Compound, Space group, Case, Functional, Result, observed
Bi3InSe6, "Pm, #6", (001) facet, r2SCAN+rVV10, surface energy 0.1 J/m2, -
CsTeSe3, P21/c, -, HSE06 hybrid DFT, computed band gap 1.3 eV, -
CsTlO2, "P63/mmc, #194", -, r2SCAN meta-GGA, formation energy -1.1 eV/atom, -
Cu2CdSiSe4, Pmn21, -, r2SCAN meta-GGA, density 5.41 g/cm³; energy above competing phases -3 meV/atom; cohesive energy 3.43 eV/atom, -
ThAg2, "P6/mmm, #191", (10-11) facet, r2SCAN+rVV10, work function 3.6 eV, -
silver aluminum telluride (AgAlTe2), "P-4m2, #115", -, r2SCAN meta-GGA, density 5.27 g/cm³; cohesive energy 3.16 eV/atom, -
NaCd2InTe4, "I-42m, #121", -, HSE06 hybrid DFT, computed least direct gap 1.76 eV, -
Lu2Fe3Al, "R-3m, #166", (21-31) facet, r2SCAN meta-GGA, work function 3.4 eV, -
Nb3Te4, "P63/m, #176", -, DFT-LDA, bulk modulus 73 GPa, bulk modulus = 70 GPa (synchrotron powder X-ray diffraction in a diamond anvil cell)
ScNiCu, Imma, "(211) surface, no spin", r2SCAN meta-GGA, surface energy 1.7 J/m2, -
manganese phosphide (MnP), "Pnma, #62", -, r2SCAN meta-GGA, largest atomic moment 2.64 μB; magnetisation 0.00 T; size of the spin polarisation at Fermi level 0.00 %; lead of parallel spins over the best other order -29 meV per magnetic atom, "ordered moment = 1.3 μB (for Mn), saturation moment per atom = 0.6 μB"
Ca2Zn6Si3, P-62m, -, r2SCAN meta-GGA, formation energy -0.3 eV/atom, -
Mo11CoSi24, P1, -, r2SCAN meta-GGA, density 6.24 g/cm³; energy above competing phases 92 meV/atom; cohesive energy 5.34 eV/atom, -
barium cuprate (BaCuO2), "Cmcm, #63", -, r2SCAN meta-GGA, volume 16 Å³/atom, -
lead tellurate (PbTeO4), "Pbcn, #60", -, HSE06 hybrid DFT, computed least direct gap 3.42 eV; computed band gap with spin-orbit coupling 3.24 eV, -
ZrCd7Zn8Sn16Sb32, P-4, -, r2SCAN+rVV10, volume 33 Å³/atom, -
1T-Li2MnO2, -, -, HSE06 hybrid DFT, computed least direct gap 4.40 eV, -
Nd2S3, Pnma, -, r2SCAN+rVV10, formation energy -2.4 eV/atom, "formation enthalpy = -1191 kJ/mol (orthorhombic, 298 K)"
ZnInSbSe, "R3m, #160", -, r2SCAN+rVV10, density 5.47 g/cm³; energy above competing phases 137 meV/atom; cohesive energy 2.82 eV/atom, -
Al8Sb7N, "F-43m, #216", -, r2SCAN+rVV10, formation energy -0.2 eV/atom, -
ilmenite-type ZnTiO3, R-3, -, r2SCAN meta-GGA, "electronic permittivity 5.31; lowest optical vibration at Γ 138 cm⁻¹; highest vibration at Γ, with the longitudinal shift 767 cm⁻¹", -
Mg5ZnN4, Pmmn, interstitial Br, "r2SCAN, against HSE06's band edges", "defect's donor level, below the conduction-band bottom 0.85 eV; defect's deepest level, from the nearer band edge 0.85 eV", -
strontium plumbate (SrPbO3), "P-1, #2", -, "the study of doping limits (r2SCAN, against HSE06's band edges)", n-type doping limit below the conduction-band bottom -0.54 eV, -
B2 CuZn, -, -, r2SCAN+rVV10, bulk modulus 142 GPa, "bulk modulus = 116.2 GPa (298 K, adiabatic)"